First-principles data

2H-molybdenum disulfide [No. 194], neutral point defect V_Mo, in-plane strain: +1% biaxial, plane: (0001), cell size: 24 atoms, μ_Mo at the Mo-rich limit by GGA-PBEsol (remark: doubtful: it includes the strain energy of another functional's geometry) => E_f 6.98 eV
orthorhombic Ge2N2O [No. 36] by GGA-PBEsol => volume per atom 13.9 Å³ per atom; vs lab value: volume = 13.68 Å³/atom (diffraction)
face-centered tetragonal indium(110), slab thickness = 13.5 Å by GGA-PBEsol => mean distance to the closest neighbouring atom 3.227 Å, geometric slab thickness excluding atomic radii 10.86 Å, smallest interatomic separation 3.226 Å
trigonal ordered Hg0.5Zn0.5S0.5Se0.5 [No. 156] by PW91 (remark: doubtful: it includes the strain energy of another functional's geometry) => E_f -0.40 eV atom⁻¹
trigonal ordered WSe1.5Te0.5 [No. 156], neutral point defect V_Te, 24 atoms per supercell, pure elements as reference by SCAN (remark: doubtful: it includes the strain energy of another functional's geometry) => E_f 2.13 eV
tetragonal PaSb2 (protactinium diantimonide) [No. 129] by MACE-MPA-0 (machine-learned potential) => min. optical phonon freq. at Γ (imag. as negative) 54.36 cm^-1
tetragonal VAu4(110) [No. 87], slab thickness = 4.5 Å by GGA-PBEsol => γ_surf 1.31 J/m2
cubic barium chloride(111) [No. 225], slab thickness = 8.4 Å by r²SCAN => ionization potential 7.41 eV